With r2SCAN, we obtain for In2Te3 (space group Imm2) a formation energy of -0.45 eV per atom. In experiments on In2Te3 (F-43m), the formation enthalpy is -191.7 kJ/mol.

Calculations on Cs2AgF4 (space group No. 64) with r2SCAN+rVV10 yield a formation energy of -2.37 eV per atom.

With vdW-DF3-opt2, we obtain for Tl2Ba2CaCu2O8 (space group I4/mmm) a formation energy of -1.71 eV per atom.

Calculations on δ-CsPbI3 with LAK yield a formation energy of -1.20 eV per atom. When it is measured, the formation enthalpy is -538.9 kJ/mol (solution calorimetry in DMSO).